Computed values

DFT (r2SCAN) gives TiO2(B) in C2/m a calculated band gap of 3.19 eV. In experiments on it, the band gap is 3.0 eV (TiO2 (B), n-type).
WC gives Pb5SnS4Se2 in P-3m1 a calculated band gap of 0.15 eV.
DFT (r2SCAN) predicts that the Ni_{Rh} defect in cubic RhScTe in F-43m (sublattice concentration 1/8) has a substitution energy of 1.69 eV.
HSEsol gives the (110) cubic InCuPtMg surface in F-43m (9.0 Å thick layer) (remark: doubtful: it includes the strain energy of another functional's geometry) a surface energy of 1.09 J/m2.
rMS-RPBEl predicts that the (001) cubic PtCaSi surface in P213 (9.5 Å thick layer) has a density of states within about 0.2 eV of the Fermi level of 0.565 states/eV per atom.
DD-RSH-CAM gives BaH2I2O7 in C2/c a calculated widest gap near the Fermi level of 6.614 eV and a calculated gap between filled and empty levels of 6.614 eV.
TM predicts that a sheet of Hf2SnS6 in P-31m (1 layer) has an ionization energy of 6.67 eV.
hybrid DFT (HSE06) predicts that the (100) tetragonal AlGa2In2As5 surface in I-4m2 (6.2 Å thick layer) has a calculated band gap of 0.72 eV.
hybrid DFT (HSE06) gives a neutral Cr vacancy in CrSi2 in Fddd (36-atom cell, Si-rich) (remark: doubtful: it includes the strain energy of another functional's geometry) a formation energy of 2.45 eV.
mBEEF gives a neutral Bi-on-Ni antisite in AuNiBi2 in P-3m1 (36-atom cell) a density of states within about 0.4 eV of the Fermi level of 0.437 states/eV per atom.
hybrid DFT (HSE06) predicts that the Ru_{Se}⁰ defect (site 1 of 4) in monoclinic RuTa3Se8 in Cm (24-atom host supercell, chemical potentials taken from the elemental phases) (remark: doubtful: it includes the strain energy of another functional's geometry) has a formation energy of 4.16 eV.
PET-OMat-S (machine-learned potential) gives the Au_{Hg} defect in trigonal HgCd2Mg3S6 in P3m1 (sublattice concentration 1/4) a substitution energy of 0.81 eV.
DFT (r2SCAN) gives the (010) orthorhombic InTi5 surface in Amm2 (8.8 Å thick layer) a mean distance to the nearest neighbour of 2.706 Å, a distance between the film's outermost nuclei of 7.311 Å and a shortest distance between two atoms of 2.606 Å.
PET-MAD-S 1.6 (machine-learned potential) predicts that cubic Fr2Se in Fm-3m has a bulk modulus of 11 GPa.
hybrid DFT (HSE06) predicts that the (001) orthorhombic PtNbSi surface in Pnma (3.7 Å thick layer) (remark: doubtful: it includes the strain energy of another functional's geometry) has a surface energy of 2.23 J/m2.
DFT-PBEsol gives the (110) surface of HfMnAu4 in P4/mmm (9.8 Å film) a net magnetic moment of 0.64 μB/atom.
hybrid DFT (HSE06) predicts that the (001) surface of Y2Pt in Pnma (13.1 Å film) (remark: doubtful: it includes the strain energy of another functional's geometry) has a surface energy of 1.01 J/m2.
HISS gives the (110) orthorhombic Mo2C surface (7.4 Å thick layer) a work function of 3.81 eV. In experiments on Mo2C (phase not stated), the work function is 4.74 eV.
SCAN+rVV10 predicts that Ta2RuRhCo2Al2 in P-4m2 has a net magnetic moment of 0.38 μB/atom.
DFT-PBEsol gives Lu5Ir2 in C2/c a volume of 23.5 Å³/atom. Experiment gives Lu5Ir2 (C2/c) a volume of 23.72 Å³/atom (diffraction).
r2SCAN+SOC predicts that the (10-10) trigonal GaRu3Ti2 surface in P-3m1 (11.1 Å thick layer) (remark: doubtful: it includes the strain energy of another functional's geometry) has a surface energy of 2.71 J/m2.
DFT (r2SCAN) predicts that the (100) monoclinic Zn2SnCdTe4 surface in C2/m (13.7 Å thick layer) has a mean distance to the nearest neighbour of 2.774 Å, a distance between the film's outermost nuclei of 11.52 Å and a shortest distance between two atoms of 2.568 Å.
DFT (LDA) predicts that the (11-20) surface of Mg2Cd3SSe4 in R3m (6.3 Å film) has a surface energy of 0.59 J/m2.
PET-OMat-S+D3(BJ) (machine-learned potential) predicts that the Te_{I} defect in orthorhombic BiSeI in Pnma (sublattice concentration 1/8) has a substitution energy of 1.51 eV.
DFT-PBEsol gives orthorhombic W3V3Nb2 in Cmmm a bulk modulus of 234 GPa.
hybrid DFT (HSE06) predicts that the (11-20) rhombohedral CrInO2 surface in R-3m (4.5 Å thick layer) (remark: doubtful: it includes the strain energy of another functional's geometry) has a surface energy of 1.71 J/m2.
EAM (force field) gives trigonal W8TaZr3 in P3m1 a shear modulus (Hill average) of 97.49 GPa, a Young's modulus (Hill average) of 255.3 GPa, a highest zone-centre vibration of the computed cell of 258.8 cm⁻¹, an energy of mixing from TaW2 and ZrW2 in the P63/mmc structure of -13.20 meV/atom, a Poisson's ratio (Hill average) of 0.309 and a longitudinal speed of sound in a polycrystal of 4.927 km/s.
DFT (LDA) predicts that the (001) monoclinic AgBS2 surface in C2/c (11.6 Å thick layer) has a calculated band gap of 1.75 eV.
DFT (r2SCAN) gives the V_{O}⁰ defect (site 2 of 8) in monoclinic Sn4CaSr3O12 in Pm (40 atoms per supercell) a calculated widest gap near the Fermi level of 1.404 eV and a calculated gap between filled and empty levels of 1.404 eV.
rev-vdW-DF2 predicts that the Bi_{Te} defect (next to 2 Re and 1 Sn) in rhombohedral SnRe3S4Te4 in R3m (sublattice concentration 1/16) has a density of states within about 0.4 eV of the Fermi level of 0.428 states/eV per atom.
DFT (r2SCAN) predicts that the Re_{In} defect in wolframite-type VInO4 (sublattice concentration 1/4) has a net spin moment of the cell of 4 μB.
r2SCAN+rVV10 gives the (100) tetragonal Al4NiLa2Ge2 surface in I4/mmm (6.3 Å thick layer) a density of states within about 0.2 eV of the Fermi level of 0.393 states/eV per atom.